Computed values

Experiment gives CdTe (F-43m) a bulk modulus of 42.4 GPa (zincblende). At the B3LYP level, zinc-blende CdTe (space group F-43m) shows a K_0 of 34 GPa.

When Tc (P63/mmc) is measured, the shear modulus is 123 GPa (hcp, polycrystal, 298 K), the Young's modulus is 322 GPa (hcp) and the Poisson's ratio is 0.31 (hcp). According to rVV10, hexagonal close-packed technetium has an aggregate shear modulus of 130 GPa, a tensile modulus (isotropic) of 340 GPa, a polycrystalline Poisson's ratio ν of 0.303, a stiffness matrix element C11 of 466 GPa, a stiffness matrix element C12 of 222 GPa and a stiffness matrix element C13 of 171 GPa.

Experimentally, In2Te3 (F-43m) has a volume of 35.18 Å³/atom (diffraction). According to PET-OMATPES (a learned potential that was trained on r2SCAN), at its own relaxed structure and not DFT's, In2Te3 (space group Imm2) has a mean atomic volume of 37.1 Å³ per atom.

At the vdW-DF3-opt2 level, CeNi2Al3 (space group P6/mmm, no. 191) shows a Ce spin moment of 0.00 μ_B.

Experiment gives KH (Fm-3m) a formation enthalpy of -57.7 kJ/mol (fcc). At the PBEsol level, KH (space group Fm-3m) shows a formation energy per atom of -0.22 eV atom⁻¹.

Experiment gives PtSb2 (Pa-3) a band gap of 0.1 eV (pyrite, indirect, optical absorption). According to HSE06+D3, pyrite-type PtSb2 (space group Pa-3) has a computed energy band gap of 0.17 eV.

As measured, Ga2SnGeS6 (Fdd2) has a = 7.229, b = 45.366, c = 11.607 Å (298 K, diffraction, on the paper's own axes). At the optB86b-vdW level, Ga2SnGeS6 (space group Fdd2) shows a lattice constant a of 7.216 Å, a unit-cell parameter b of 45.114 Å and a unit-cell edge length c of 11.650 Å.

At the PBE level, spherocobaltite (cobalt carbonate) shows a stiffness matrix element C33 of 143 GPa, a stiffness matrix element C44 of 43.2 GPa and a stiffness matrix element C66 of 58.3 GPa.

Experiment gives K2Cd(CN)4 (Fd-3m) a volume of 24.06 Å³/atom (diffraction). According to revTPSS, spinel-type potassium tetracyanocadmate has a mean atomic volume of 25.3 Å³ per atom.

As measured, YF3 (Pnma) has a = 6.353, b = 6.85, c = 4.393 Å (diffraction, on the paper's own axes). According to LAK, orthorhombic YF3 (space group Pnma) has a lattice constant a of 6.440 Å, a unit-cell parameter b of 6.910 Å and a unit-cell edge length c of 4.384 Å.

Measurements on Cs2MgSn3Se8 (P212121) find a = 7.905, b = 12.766, c = 18.474 Å (293 K, diffraction, on the paper's own axes). At the LAK level, Cs2MgSn3Se8 (space group P212121) shows a lattice constant a of 8.070 Å, a unit-cell parameter b of 13.104 Å and a unit-cell edge length c of 18.923 Å.

In experiments on Li2CO3 (C2/c), the volume is 9.74 Å³/atom (diffraction). According to BEEF-vdW, zabuyelite (lithium carbonate) (space group C2/c, no. 15) has a mean atomic volume of 10.2 Å³ per atom.